manganosite (MnO): calculated and measured properties

Néel temperature. Calculations give 138 K with r2SCAN and 94 K with r²SCAN+U fit to orders, Monte Carlo. Experiment gives 116 K (rock-salt, neutron diffraction).

Cohesive energy. Calculations give 4.44 eV/atom with RPA, on the r²SCAN+U structure, 4.91 eV/atom with r2SCAN and 5.07 eV/atom with r²SCAN+rVV10. Experiment gives 915.1 kJ/mol, or 4.742 eV per atom (enthalpy of atomisation at 298 K), 4.75 eV per atom (rock-salt), 4.76 eV per atom (cubic, atomization enthalpy at 298 K, thermochemical cycle) and 218.6 kcal/mol, or 4.74 eV per atom (NaCl type).

Volume. Calculations give 10.63 Å³/atom with rev-vdW-DF2, 10.96 Å³/atom with r²SCAN+U, 10.38 Å³/atom with PBEsol, 9.9 Å³/atom with LDA, 10.86 Å³/atom with PBE0, 10.76 Å³/atom with optB88-vdW, 11.28 Å³/atom with BLYP, 10.67 Å³/atom with r²SCAN+D4, 10.76 Å³/atom with r²SCANh, 11.2 Å³/atom with revPBE, 10.88 Å³/atom with PBE, 11.1 Å³/atom with LAK, 10.75 Å³/atom with r2SCAN and 10.85 Å³/atom with HSE06. In the lab it is 10.97 Å³/atom (diffraction) and 10.98 Å³/atom (diffraction).

Curie-Weiss temperature. Calculations give -407 K with r²SCAN+U fit to orders and -582 K with r2SCAN. Measurements give -610 K (fcc) and -548 K.

Poisson's ratio. Calculations give 0.31 with r²SCAN+U. In the lab it is 0.299 (rock salt, 296 K, Hill average of single-crystal constants, pulse ultrasonics) and 0.302 (rock salt, 280 K, Hill average of single-crystal constants, pulse ultrasonics).

Electronic dielectric constant. Calculations give 4.6 with HSE06, 4.34 with r²SCAN+U shifted to the HSE06 gap, 4.16 with HSE06 with independent particles, by independent particles on HSE06's bands and 4.6 with r²SCAN+U and HSE06. Experiment gives 4.95 (NaCl type, infrared reflectivity oscillator fit), 4.85 (rocksalt, single crystal, infrared reflectivity up to 8000 cm-1) and 4.87 (295 K, infrared reflectivity).